At the MS-PBEl level, monoclinic Nb-Cu-Ni compound Nb8CuNi3 [C2/m] shows a N(E) within ~0.4 eV of EF of 0.791 states/eV per atom. At the HSE06 level, cubic potassium nickel trichloride (KNiCl3) [Pm-3m] (remark: not the ground state; doubtful; without LO-TO splitting) shows a highest-frequency Γ mode without LO–TO splitting of 254 cm^-1. According to PBE0, tetragonal calcium lead selenide (CaPb2Se3) [I4/mmm] has a calculated smallest valence-to-conduction band gap at the same k-point of 2.081 eV. According to r2SCAN+SOC, hexagonal Ca-Au-Bi compound CaAuBi [P6_3/mmc] has a calculated electronic band gap of 0.00 eV. At the r2SCAN+D3(BJ) level, tetragonal bromine (Br) [I4/mmm] shows a V/N of 28.6 A^3/atom. Experiment gives Br (Cmce) a volume of 31.89 Å³/atom (5 K, diffraction). At the PBEsol level, tetragonal Ta-Ru-Cu compound Ta8Ru3Cu [P4/mmm] shows a N(E) within ~0.4 eV of EF of 0.751 states/eV per atom, a VRH shear modulus G of 60.65 GPa, a Hill-averaged Young's modulus of 167.9 GPa, a single-crystal elastic constant C11 of 295.3 GPa, a single-crystal elastic constant C12 of 267.1 GPa and a single-crystal elastic constant C13 of 182.3 GPa. At the rVV10 level, r-boron nitride (+3% [1-100]/[11-20] shear strain) shows a me* of 0.51 m₀. At the r2SCAN level, orthorhombic Ta-Co-Al compound TaCo6Al5 [Cmmm] shows a N(E) within ~0.4 eV of EF of 0.393 states/eV per atom, a spin polarization near EF of 46.11 % and a maximum local spin moment of 0.623 μB. At the PBEsol level, V4Zr [I4/m] shows a V/N of 14.8 A^3/atom. According to MACE-MPA-0 (machine-learned potential), Ca3CrO6 [R3] has a V/N of 13.1 A^3/atom. At the EAM (force field) level, rhombohedral Co-Pd-Ni compound Co2Pd3Ni2 [R3m] shows a VRH shear modulus G of 58.56 GPa, a Hill-averaged Young's modulus of 157.5 GPa, a single-crystal elastic constant C11 of 261.6 GPa, a single-crystal elastic constant C12 of 128.7 GPa, a single-crystal elastic constant C13 of 114.1 GPa and a single-crystal elastic constant C33 of 287.8 GPa. According to MACE-MPA-0 (machine-learned potential), trigonal potassium lithium chromium hydride (K2LiCrH6) [P-3m1] has a B0 of 15 GPa. According to SevenNet-0 (machine-learned potential), tetragonal strontium hafnium ruthenium oxide (Sr4Hf3RuO12) [P4/mmm] has an E_form of -2.99 eV per atom. According to PET-OMat-S (machine-learned potential), monoclinic titanium cadmium iodide (Ti2CdI4) [C2/m] (remark: doubtful: it relaxed to a cell whose proportions differ from the given one's by over 8%; without LO-TO splitting) has a highest-frequency Γ mode without LO–TO splitting of 262 cm^-1. According to PBEsol, hexagonal Y-Fe-Mg compound Y3FeMg5 [P-62m] (remark: not the ground state) has an E_form of 0.08 eV per atom. According to SCC-DFTB (tight binding), cubic carbon (C) [Fd-3m] has a structural energy difference relative to the C2/m form of -293.2 meV/atom. At the PET-OMat-S (machine-learned potential) level, tetragonal zirconium iridium nickel silicide (Zr2IrNi3Si4) [P-4m2] shows a min. optical phonon freq. at Γ (imag. as negative) of 93.34 cm^-1. At the HSE06 level, rhombohedral As1 B1 P1 Sb1 [R3m] shows a N(E) within ~0.2 eV of EF of 0.189 states/eV per atom and an average vF of 15.45 10⁵ m/s. According to r2SCAN, orthorhombic Pb1 S1 Te2 Zn2 [Imm2] has an E_form of -0.49 eV per atom. According to HSE06, cubic Zr-Co compound ZrCo5 [F-43m] (-3.6% strain along [111], no Poisson relaxation) has a net magnetic moment μ of 1.28 μB per atom. At the PBEsol level, monoclinic Co-Ga-Al-In compound Co3GaAl2In [C2/m] (biaxially strained by -3% in the (001) plane) (remark: doubtful) shows an elastic strain energy of 27.22 meV/atom. At the HSE06 level, orthorhombic magnesium molybdenum nitride (Mg3MoN4) [Pmn2_1] (biaxially strained by +1.5% in the (010) plane) shows a V/N of 12.9 A^3/atom. At the PBEsol+SOC level, tetragonal magnesium manganese copper nitride (MgMnCu2N) [P4/mmm] shows a N(E) within ~0.4 eV of EF of 0.399 states/eV per atom, a maximum local spin moment of 2.574 μB and a largest magnitude of the atomic orbital moment μL of 0.032 μB. At the HSE06+BSE level, C4H10N4O2 [P21/c] (+5.4% shear strain between [010] and [001]) shows an EB of the lowest-lying direct exciton of 1.438 eV, an E_opt (first bright exciton) of 4.885 eV and a refractive index at 589 nm including excitonic effects of 1.763.